DFT results

ordered HgS0.5Se0.5 (P3m1, No. 156), under biaxial strain of +2.4% in the (0001) plane
functional: Stillinger-Weber (force field)
mean atomic volume: 27.3 Å³ per atom

orthorhombic NiGe (Pnma), +1.5% biaxial strain in the (001) plane
functional: PBE
mean atomic volume: 13.9 Å³ per atom
measured: unstrained NiGe (Pnma): volume = 13.40 Å³/atom (diffraction)

Ag1 Al2 S4 (I4/mmm, No. 139)
functional: PET-OMat-S (machine-learned potential)
mean atomic volume: 21.7 Å³ per atom

ordered Hf0.5Ti0.5O2 (P2_1/m, No. 11), +3.6% uniaxial deformation along [010]
functional: PBEsol
mean atomic volume: 10.7 Å³ per atom

Al5 Ta3 (Pmmm, No. 47)
functional: PBE
mean atomic volume: 16.4 Å³ per atom

Co6 Cu5 Ru3 (P3m1, No. 156), +1% uniaxial deformation along [0001]
functional: PBEsol
mean atomic volume: 11.6 Å³ per atom

LuYO3 (P3m1)
functional: BLYP
mean atomic volume: 13.6 Å³ per atom

Ge1 O6 Pb1 Sr2 (P4/mmm, No. 123)
functional: MACE-MPA-0 (machine-learned potential)
mean atomic volume: 13.8 Å³ per atom

ordered Ta0.5Nb0.5N (Imm2, No. 44)
functional: PBE
mean atomic volume: 10.9 Å³ per atom

ordered Zr0.4Ti0.6N (C2/m, No. 12), under biaxial strain of -1.5% in the (001) plane
functional: PET-OMAD-S (machine-learned potential)
mean atomic volume: 10.1 Å³ per atom

1T-PtSe2 (P-3m1), +1.5% biaxial strain in the (0001) plane
functional: PBE+D3(BJ)
mean atomic volume: 19.9 Å³ per atom
measured: unstrained PtSe2 (P-3m1): volume = 20.18 Å³/atom (diffraction)

Cs2 Fe1 Ge2 O6 (C222_1, No. 20)
functional: PBE+U
mean atomic volume: 18.8 Å³ per atom

Hg3STe2 (P3m1)
functional: PBE+D3
mean atomic volume: 32.3 Å³ per atom

ZrVW (Imma), -1.5% biaxial strain in the (001) plane
functional: PBEsol
mean atomic volume: 16.8 Å³ per atom

Au1 Ge1 Sc1 (P6_3mc, No. 186), 10 GPa
functional: r2SCAN
mean atomic volume: 17.3 Å³ per atom
measured: Au1 Ge1 Sc1 (P63mc) at ambient pressure: volume = 18.34 Å³/atom (diffraction)

wurtzite Si0.5Ge0.5 (P6_3mc, No. 186), +2% uniaxial deformation along [1-100]
functional: PW91
mean atomic volume: 22.4 Å³ per atom

CsYNi4As4 (C2/m)
functional: PBE
mean atomic volume: 21.4 Å³ per atom

Hf1 O6 Pb2 Ti1 (P4/mmm, No. 123)
functional: PBE
mean atomic volume: 13.5 Å³ per atom

C3 Ge2 Sn2 V3 (P3m1, No. 156)
functional: PBE
mean atomic volume: 17.0 Å³ per atom

fcc NbH2
functional: PBEsol
mean atomic volume: 7.7 Å³ per atom
measured: volume = 7.92 Å³/atom (diffraction)

MoN (P63mc)
functional: PBE
mean atomic volume: 11.9 Å³ per atom

C3 Hf2 Ti1 (P-3m1, No. 164), under biaxial strain of +1.5% in the (0001) plane
functional: PET-OMAD-S (machine-learned potential)
mean atomic volume: 11.7 Å³ per atom

Ni3 Pt1 Si4 (P2_1, No. 4), +4.5% uniaxial deformation along [001]
functional: PBE
mean atomic volume: 13.2 Å³ per atom

Al2 N5 Sc2 Y1 (R-3m, No. 166)
functional: PBE
mean atomic volume: 10.9 Å³ per atom

ordered Ta0.5Nb0.5As (Imm2, No. 44), under biaxial strain of -0.5% in the (001) plane
functional: optB88-vdW
mean atomic volume: 17.9 Å³ per atom

Ge1 Ni1 Pt1 Si1 (P4mm, No. 99), under biaxial strain of +1.5% in the (010) plane
functional: PET-OMat-S (machine-learned potential)
mean atomic volume: 14.2 Å³ per atom

spinel CdIn2Se4 (Fd-3m)
functional: PET-OMat-S (machine-learned potential)
mean atomic volume: 27.7 Å³ per atom

Nb1 O2 (I4_1/amd, No. 141), 6 GPa
functional: PET-OMAD-S (machine-learned potential)
mean atomic volume: 11.3 Å³ per atom
measured: Nb1 O2 (I41/a) at ambient pressure: volume = 11.72 Å³/atom (diffraction)

rutile-type IrO2
functional: PBEsol
mean atomic volume: 10.5 Å³ per atom
measured: volume = 10.68 Å³/atom (diffraction)

luzonite-type Ga0.75In0.25N
functional: revPBE
mean atomic volume: 13.2 Å³ per atom

Co1 Ni1 Pt1 Ru1 (Pmmm, No. 47)
functional: MACE-MPA-0 (machine-learned potential)
mean atomic volume: 13.0 Å³ per atom

Mo1 Se2 Te2 W1 (P3m1, No. 156)
functional: PBE+D3(BJ)
mean atomic volume: 21.9 Å³ per atom